First-principles data

| formula | space group | case | theory | remark | theoretical band gap [eV] | observed |
|---|---|---|---|---|---|---|
| rhombohedral ordered In0.5Ga0.5N(010) | R-3m | 4.8 Å slab | r2SCAN | - | 0.00 | In0.5Ga0.5N (alloy, wurtzite, P63mc): band gap = 1.75 eV (film, 295 K, optical absorption) |
| Mg2Si | - | (111)-oriented film, thickness ≈ 15 Å, Pb substituted for the outermost Mg | PBE | - | 0.00 | - |
| ScCuS2 | P3m1 | (11-20) surface, 5.6 Å film | HSE06 | - | 2.04 | bulk ScCuS2 (P3m1): band gap = 2.05 eV (powder, diffuse reflection spectroscopy) |
| LiPS3 | C2/m | (110) surface, 5.6 Å film | PBE0@PBE | - | 3.98 | - |
| monoclinic MgCd2Zn3O6(100) | C2 | 15.2 Å slab | HSE06 | - | 2.22 | - |
| antipolar orthorhombic HfO2(001) | - | 5.0 Å slab | PBE | - | 3.36 | bulk HfO2 (phase not stated): band gap = 5.65 eV (indirect) |
| rhombohedral TiSiC2(11-20) | R3m | 4.8 Å slab | PBE | doubtful: the gap is so narrow that the bands may be crossed or inverted | 0.09 | - |
| ilmenite NiTiO3(0001) | R-3 | 9.2 Å slab | HSE03 | - | 3.39 | - |